DFT results

Compound & Symmetry & Case & Method & Cell volume per atom [Å³/atom] & observed \\
\hline
HfC & P63mc & - & GGA-PBE & 15.8 & - \\
YInGa$_4$Al$_2$N$_8$ & #8 & - & GGA-PBE & 12.7 & - \\
HfWO$_4$ & #65 & uniaxial strain ε = -3% along [001] & r²SCAN & 11.8 & - \\
ordered BaZr$_{0.5}$Ti$_{0.5}$O$_3$ & #25 & under 4 GPa & GGA-PBEsol & 13.5 & - \\
WO3 & Pm-3m & -1% uniaxial strain along [110] & vdW-DF-C09 & 13.8 & unstrained WO3 (P21/c): volume = 13.24 Å³/atom (diffraction) \\
AgI & #225 & - & PBE+D3(BJ) & 27.4 & AgI (P6mm): volume = 34.45 Å³/atom (diffraction) \\
SrMgNi4O8 & I-4m2 & spins alternating (110) planes & GGA-PBEsol & 11.9 & - \\
SrZnPF & #129 & - & GGA-PBEsol & 17.6 & volume = 18.31 Å³/atom (diffraction) \\